DFT results

Crystal	Symmetry	System	Functional	Remark	Result	measured
ordered Cd0.25Zn0.75S0.25Te0.75	Amm2, orthorhombic	-	HSE06	-	volume 28.0 A^3/atom	-
Ga2AlPSb2	P3m1, trigonal	-	r2SCAN+SOC	-	calculated bandgap energy 0.00 eV	-
MnGaGe	P4/nmm, tetragonal	(100) plane strained biaxially by -3.6%, remaining dimensions unchanged	r2SCAN	without LO-TO splitting	ω_max(Γ) 290 cm⁻¹	-
CaLiYIn	F-43m	-	r2SCAN	-	enthalpy of formation -0.38 eV per atom	-
CaCd2ZnTe4	R3m, rhombohedral	-	PBEsol	without LO-TO splitting	ω_max(Γ) 221 cm⁻¹	-
Ag2ZnSiSe4	I-4, tetragonal	-	PET-OMAD-S (machine-learned potential)	-	isotropic shear modulus μ (Hill approximation) 17.03 GPa; polycrystalline Young's modulus (Hill) 46.66 GPa; elastic stiffness constant C11 78.60 GPa; elastic stiffness constant C12 54.59 GPa; elastic stiffness constant C13 51.63 GPa; elastic stiffness constant C33 68.17 GPa	-
InGa3P4	P3m1	-	r2SCAN	-	volume 21.6 A^3/atom	-
Cu2ZnGeSe4	I-4, tetragonal	-	HISS+SOC	-	calculated bandgap energy 1.39 eV	band gap 1.38 eV (powder, diffuse reflectance)
HgSnSbBi	R3m, rhombohedral	-	PET-OMat-S (machine-learned potential)	-	volume 38.7 A^3/atom	-
Nb2Ru4Mo3	P-3m1, trigonal	-	r2SCAN	-	density ρ 10.49 g/cm3; average distance from each atom to its closest neighbor 2.582 Å; unit cell dimension a 4.424 Å; lattice constant c 8.201 Å; mean bond length between the Ru site and its 8 nearest neighbours 2.752 Å	-
Sn2Te5	C2/m, monoclinic	-	PBEsol	-	isotropic shear modulus μ (Hill approximation) 10.70 GPa; polycrystalline Young's modulus (Hill) 26.77 GPa; Poisson's ratio (Hill) 0.252; isotropic aggregate VP 2.266 km/s; transverse sound velocity vt of the polycrystalline aggregate 1.306 km/s; Debye temperature from elastic constants 134.4 K	-
SrCaMgTe3	C2/c, monoclinic	-	AK13	doubtful	conduction-band effective mass 0.48 m_e	-
Ag2P	Fm-3m, cubic	-	PBEsol	-	mean density of states in a window of roughly ±0.4 eV centred on EF 0.416 states/eV per atom; highest phonon frequency at q = 0 for the cell used in the calculation 262.5 cm⁻¹	-
RbMgH2F	P4/mmm, tetragonal	-	r2SCAN	-	unit cell dimension a 4.077 Å; lattice constant c 4.098 Å; density ρ 3.188 g/cm3; average distance from each atom to its closest neighbor 2.210 Å; minimum first-shell coordination distance d_min of F 2.049 Å; longest F–X distance (X = first-shell neighbor) 2.049 Å	-
Zr2VFe3	R-3m, rhombohedral	-	LDA	doubtful: it relaxed to a cell whose proportions differ from the given one's by over 8%	volume 13.5 A^3/atom	-
ZrGeO4	I41/amd	-	r2SCAN+D3(BJ)	-	directionally averaged hole effective mass (harmonic mean) 2.552 m_e	-